Calculated properties

In3Rh4Ce [P4/mmm] by PBE -> maximum local magnetic moment 0.21 Bohr magnetons, magnetisation μ_0M 0.02 T, magnitude of the spin polarization at the Fermi level 41 %, energy of the lowest non-ferromagnetic order relative to the ferromagnetic state 1 meV per magnetic atom
Ti2Ni7O11 [C2/m] by r2SCAN (remark: the magnetic order is undecided) -> maximum local magnetic moment 1.58 Bohr magnetons, magnetisation μ_0M 0.12 T, energy of the lowest non-ferromagnetic order relative to the ferromagnetic state -132 meV per magnetic atom
MnSrO2 [P6_3mc] by r2SCAN -> maximum local magnetic moment 3.79 Bohr magnetons, magnetisation μ_0M 0.00 T, energy of the lowest non-ferromagnetic order relative to the ferromagnetic state -59 meV per magnetic atom
FeTiF6 [R-3] by r2SCAN -> maximum local magnetic moment 3.57 Bohr magnetons, magnetisation μ_0M 0.43 T, energy of the lowest non-ferromagnetic order relative to the ferromagnetic state 13 meV per magnetic atom
MnCoCu2S4 [I-42m] by r2SCAN -> maximum local magnetic moment 3.54 Bohr magnetons, magnetisation μ_0M 0.00 T, magnitude of the spin polarization at the Fermi level 100 %, energy of the lowest non-ferromagnetic order relative to the ferromagnetic state -244 meV per magnetic atom
Ba3Co2O6(O2) [P2/m] by r2SCAN+U -> maximum local magnetic moment 0.94 Bohr magnetons, magnetisation μ_0M 0.00 T, energy of the lowest non-ferromagnetic order relative to the ferromagnetic state -5.6 meV per magnetic atom
layered perovskite rubidium tetrafluoromanganate(II) by r2SCAN+rVV10 -> maximum local magnetic moment 4.20 Bohr magnetons, magnetisation μ_0M 0.00 T, energy of the lowest non-ferromagnetic order relative to the ferromagnetic state -35.9 meV per magnetic atom
Ni4Li3O8 [C2/m] by r2SCAN+U -> maximum local magnetic moment 0.97 Bohr magnetons, magnetisation μ_0M 0.09 T, energy of the lowest non-ferromagnetic order relative to the ferromagnetic state -5 meV per magnetic atom
CrFeCa2O6 [P2_1/c] by r2SCAN -> maximum local magnetic moment 3.00 Bohr magnetons, magnetisation μ_0M 0.00 T, magnitude of the spin polarization at the Fermi level 0.0 %, energy of the lowest non-ferromagnetic order relative to the ferromagnetic state -39 meV per magnetic atom
LiFeZnP2 [P-4m2] by r2SCAN -> maximum local magnetic moment 3.18 Bohr magnetons, magnetisation μ_0M 0.00 T, energy of the lowest non-ferromagnetic order relative to the ferromagnetic state -454.8 meV per magnetic atom
Co2ZnS4 [Pmn2_1] by r2SCAN+rVV10 -> maximum local magnetic moment 2.10 Bohr magnetons, magnetisation μ_0M 0.00 T, magnitude of the spin polarization at the Fermi level 0.0 %, energy of the lowest non-ferromagnetic order relative to the ferromagnetic state -182.6 meV per magnetic atom
ReCr2O6 [P-31m] by r2SCAN -> maximum local magnetic moment 2.31 Bohr magnetons, magnetisation μ_0M 0.13 T, magnitude of the spin polarization at the Fermi level 100 %, energy of the lowest non-ferromagnetic order relative to the ferromagnetic state -82.1 meV per magnetic atom [experiment: ReCr2O6 (P42/mnm): ordered moment 1.63 μB (for Cr, 2 K, neutron powder diffraction)]
MnCl2F [C2/c] by r2SCAN+U+rVV10 -> maximum local magnetic moment 3.46 Bohr magnetons, magnetisation μ_0M 0.00 T, energy of the lowest non-ferromagnetic order relative to the ferromagnetic state -17 meV per magnetic atom
InNi3 [P6_3/mmc] by PBE -> maximum local magnetic moment 0.21 Bohr magnetons, magnetisation μ_0M 0.12 T, magnitude of the spin polarization at the Fermi level 69 %, energy of the lowest non-ferromagnetic order relative to the ferromagnetic state 1 meV per magnetic atom
Ru2Cr2C [P6_3/mmc] by r2SCAN -> maximum local magnetic moment 1.00 Bohr magnetons, magnetisation μ_0M 0.00 T, magnitude of the spin polarization at the Fermi level 0.0 %, energy of the lowest non-ferromagnetic order relative to the ferromagnetic state -11 meV per magnetic atom
MnTa2B2 [P4/mbm] by r2SCAN -> maximum local magnetic moment 1.36 Bohr magnetons, magnetisation μ_0M 0.00 T, magnitude of the spin polarization at the Fermi level 0.0 %, energy of the lowest non-ferromagnetic order relative to the ferromagnetic state -27 meV per magnetic atom